At the DFT (LDA) level, Ni7PdPt3 (space group #1) shows a near-Fermi-level density of states (DOS, window half-width ≈ 0.4 eV) of 1.597 states/eV per atom, a spin polarisation in the vicinity of the Fermi level of -46.73 % and a max. atomic spin moment ms of 0.675 μ_B.
At the OFR2 level, neutral C_Si (site 4 of 4) in TaSi2C3 (space group #8) (36 atoms/cell) shows a near-Fermi-level density of states (DOS, window half-width ≈ 0.4 eV) of 0.243 states/eV per atom.
According to DFT (r2SCAN), S_O in FeRuBa2O6 (space group #225) (1-in-24 replacement) (remark: not the ground state) has a near-Fermi-level density of states (DOS, window half-width ≈ 0.4 eV) of 0.177 states/eV per atom, a spin polarisation in the vicinity of the Fermi level of 37.63 % and a max. atomic spin moment ms of 3.918 μ_B.
According to DFT-PBEsol, neutral Ga_Y in GaRuY (space group #187) (36 atoms/cell) has a near-Fermi-level density of states (DOS, window half-width ≈ 0.4 eV) of 0.644 states/eV per atom.
According to rVV10, Pt2TiS5Se (space group #156) has a near-Fermi-level density of states (DOS, window half-width ≈ 0.4 eV) of 0.206 states/eV per atom.
According to optPBE-vdW, neutral V_Pt (9-fold site) in Pt3LaSb (space group #107) (25 atoms/cell) has a near-Fermi-level density of states (DOS, window half-width ≈ 0.4 eV) of 0.584 states/eV per atom.
According to r2SCAN+D3(BJ), Sb_Se (site 5 of 5) in TiHf3Se5Te3 (space group #156) (x_Sb = 20%) has a near-Fermi-level density of states (DOS, window half-width ≈ 0.4 eV) of 0.292 states/eV per atom.
At the OFR2 level, Hg_Al (next to 6 Al and 6 Nb) in Al2Nb7HfC6 (space group #156) (x_Hg = 12.5%) shows a near-Fermi-level density of states (DOS, window half-width ≈ 0.4 eV) of 0.237 states/eV per atom.
According to DFT (r2SCAN), neutral V_Hf (site 1 of 2) in Al3Nb2Hf4C3 (space group #15) (24 atoms/cell) has a near-Fermi-level density of states (DOS, window half-width ≈ 0.4 eV) of 0.409 states/eV per atom.
At the DFT (r2SCAN) level, Zn substituting for Ga (next to 5 Ga) in BaCoGa6 (space group P4/mmm) (4.17% Zn) shows a near-Fermi-level density of states (DOS, window half-width ≈ 0.4 eV) of 0.505 states/eV per atom.
According to DFT (r2SCAN), cupric chromite (space group #227) has a near-Fermi-level density of states (DOS, window half-width ≈ 0.4 eV) of 0.477 states/eV per atom, a spin polarisation in the vicinity of the Fermi level of 99.76 % and a max. atomic spin moment ms of 2.467 μ_B. As measured, CuCr2O4 (Fddd) has an ordered moment of 2.61 μB (for Cr, 2 K, neutron powder diffraction).
At the hybrid DFT (HSE06) level, a neutral Mo vacancy in Ta3W4Mo (space group R3) (32-atom cell) shows a near-Fermi-level density of states (DOS, window half-width ≈ 0.4 eV) of 0.567 states/eV per atom.
According to LAK, WTaCN (space group #187) has a near-Fermi-level density of states (DOS, window half-width ≈ 0.4 eV) of 0.152 states/eV per atom.
At the r2SCAN+rVV10 level, neutral Cu_Ni (site 2 of 2) in Al4CuNi2Pt (space group #47) (32 atoms/cell) shows a near-Fermi-level density of states (DOS, window half-width ≈ 0.4 eV) of 0.288 states/eV per atom.
According to DFT-PBEsol, Pb_Bi in BiPdTi6 (space group #200) (1-in-4 replacement) has a near-Fermi-level density of states (DOS, window half-width ≈ 0.4 eV) of 1.119 states/eV per atom.
According to r2SCAN+rVV10, Ta substituting for Co in CsCl-type CoSi (space group Pm-3m) (1 in 16) has a near-Fermi-level density of states (DOS, window half-width ≈ 0.4 eV) of 0.276 states/eV per atom, a spin polarisation in the vicinity of the Fermi level of -3.34 %, a total spin moment per cell of 11.92 μ_B and a max. atomic spin moment ms of 0.969 μ_B.